r2SCAN predicts that KNb6Se8 (P-3, #147) has a V/N of 20.9 Å^3/atom.

r2SCAN predicts that Ti2Ta3Mo4 (P-3m1, #164) has a V/N of 16.5 Å^3/atom.

r2SCAN predicts that RbCu3O2 (P-3m1, #164) has a V/N of 19.5 Å^3/atom.

r2SCAN predicts that NdCrB4 (Pbam, #55) has a V/N of 10.5 Å^3/atom.

r2SCAN+rVV10 gives Ba2OTe (P4/nmm) a V/N of 35.9 Å^3/atom. As measured, it has a volume of 31.49 Å³/atom (200 K, diffraction).

r2SCAN gives Co9Ge4H2 (Fmm2, #42) a V/N of 10.8 Å^3/atom.

r2SCAN+rVV10 predicts that CuMgGaTe3 (C2221) has a V/N of 28.9 Å^3/atom.

r2SCAN+rVV10 predicts that K3SnTe3 (P21/c, #14) has a V/N of 39.5 Å^3/atom. As measured, it has a volume of 40.08 Å³/atom (diffraction).